How well do first-principles methods describe MnMoO4 (C2/m)?

Formation energy. Calculations give -2.04 eV/atom with r2SCAN+U. In the lab it is -284.8 kcal/mol, or -2.058 eV/atom (formation enthalpy, 298 K, solution calorimetry), -1191.6 kJ/mol, or -2.0584 eV/atom (formation enthalpy, monoclinic, 298 K), -1192 kJ/mol, or -2.059 eV/atom (formation enthalpy, 298 K) and -290.7 kcal/mol, or -2.101 eV/atom (formation enthalpy, 298 K).

Volume. Calculations give 13.4 Å³/atom with r2SCAN+U. Measurements give 14.23 Å³/atom (diffraction).

Density. Calculations give 4.44 g/cm³ with r2SCAN+U. Experiment gives 4.05 g/cm³.